First-principles data

r²SCAN gives cubic SrSnO3 (Pm-3m) (at 2.5 GPa) (remark: doubtful) a reciprocal of the direction-averaged inverse hole effective mass of 1.018 m_0.
GGA-PBEsol predicts that monoclinic Ga2B2AsSb3 (Pm) has a volume of 21.8 Å^3/atom.
PET-MAD-S 1.6+D3(BJ) (machine-learned potential) gives monoclinic ScSb3Se2Te4 (Pm) a heat of formation of -0.57 eV/atom.
GGA-PBEsol gives cubic Ga4SbAs3 (P-43m) (-1.5% uniaxial strain along [110]) a ΔE vs. the undeformed cell of 1.707 meV/atom and an axial stress under uniaxial loading (tensile positive) of -1.503 GPa.
LDA gives tetragonal Rb2ClBr (P4mm) a volume of 28.6 Å^3/atom.
PBE+D3 gives tetragonal CaZn2Sb2 (I4/mmm) (at 4 GPa) a density of electronic states g(E) within roughly 0.2 eV on either side of the Fermi level of 0.340 states/eV per atom.
PET-OMAD-S (machine-learned potential) predicts that cubic Ge3C5 (P-43m) (remark: without LO-TO splitting) has a highest optical phonon frequency at Γ of 850 cm-1.
GGA-PBE gives tetragonal Y2VB2 (P42/mnm) a unit cell dimension a of 5.963 Å and a cell parameter along the c axis of 10.12 Å.
When unstrained CsGaS2 (C2/c) is measured, the volume is 30.83 Å³/atom (diffraction). PET-OMat-S (machine-learned potential) predicts that CsGaS2-mC16 (+1% uniaxial strain along [010]) has a volume of 33.3 Å^3/atom.
PBE+U predicts that Ca2FeSi2O7 (P-421m) has a net magnetic moment μ of 0.00 Bohr magnetons per atom.
rev-vdW-DF2 gives hexagonal WMoTe4 (P-6m2) (remark: doubtful) a reciprocal of the direction-averaged inverse hole effective mass of 1.432 m_0.
r²SCAN gives trigonal In5GaP5Sb (P3m1) a bulk modulus of 63 GPa.